How well do first-principles methods describe Ca2B2O5 (P21/c)?

Formation energy. Calculations give -3.061 eV/atom with r²SCAN. In the lab it is -2734.4 kJ/mol, or -3.1489 eV/atom (formation enthalpy, 298 K).

Volume. Calculations give 12.01 Å³/atom with r²SCAN. Experiment gives 11.91 Å³/atom (293 K, diffraction) and 11.98 Å³/atom (diffraction).

Density. Calculations give 2.79 g/cm³ with r²SCAN. Experiment gives 2.85 g/cm³.